## Mg2MnB6 [C2/m]
GGA-PBE results
net moment: 0.30 μB per atom

## NaCaCo2F7 [No. 74]
PBE+U results
net moment: 0.00 μB per atom

## VSnS2Se2 [No. 156], (0001) in-plane biaxial strain of +0.8%
r²SCAN+D3(BJ) results
net moment: 0.17 μB per atom

## KMoIn2F6 [No. 225]
r²SCAN results
net moment: 0.30 μB per atom

## TiVO4 [Pmn21]
GGA-PBEsol results
net moment: 0.17 μB per atom

## rutile CrO2, under uniaxial strain of +1% in the [001] direction
PBEsol+U results
net moment: 0.67 μB per atom
observed: unstrained CrO2 (rutile, P42/mnm): saturation moment per atom 0.67 μB (0 K)

## antiperovskite Fe3RhN [Pm-3m], +1% biaxial strain in the (001) plane, other dimensions held
r²SCAN results
net moment: 1.93 μB per atom
observed: unstrained Fe3RhN (Pm-3m): saturation moment per atom 1.66 μB (powder, saturation magnetisation)

## MoFeB [No. 69], +3% biaxial strain in (001), no Poisson relaxation
GGA-PBE results
net moment: 0.00 μB per atom